Computed values

Formula & Space group & System & Method & Calculated lowest direct bandgap [eV] & expt. \\
\hline
rhombohedral LaInTe2 & R3m & under uniaxial strain of +1% in the [11-20] direction & SCAN0 & 2.856 & - \\
MoO3-II & P21/m & ε = +1.5% along [001], all other strain components zero & r2SCAN+rVV10 & 3.201 & MoO3 (orthorhombic alpha-MoO3, Pnma): smallest direct gap = 3.2 eV (nanostructure, diffuse reflectance spectroscopy) \\
orthorhombic PNO2F6 & Cmmm & under 0.5 GPa & r2SCAN+D3(BJ) & 3.829 & - \\
tetragonal RbAlO2 & I-42d & - & DFT (PBEsol) & 3.922 & - \\
orthorhombic Sc3InN4 & Cmmm & - & optB88-vdW & 0.801 & - \\
tetragonal Cs2HgGeSe4 & I-42m & under uniaxial strain of -3.6% in the [110] direction & hybrid DFT (HSE06) & 2.522 & - \\
triclinic Ag2LiInBr2Cl4 & P1 & - & hybrid DFT (HSE06) & 3.030 & - \\
orthorhombic BaCaHgF6 & Imm2 & - & PBEsol+D3(BJ) & 3.116 & - \\
monoclinic CaGe3S4 & Pm & (010) in-plane biaxial strain of +2.4% & GW (G₀W₀@r2SCAN) & 1.198 & - \\
rhombohedral Ge4SF6 & R3 & under 1.5 GPa & HSE06+D3(BJ) & 4.073 & - \\
SrCuBi & P63/mmc & - & hybrid DFT (HSE06) & 0.200 & - \\
orthorhombic ScOCl & Pmmn & - & HSE06+D3(BJ) & 6.013 & - \\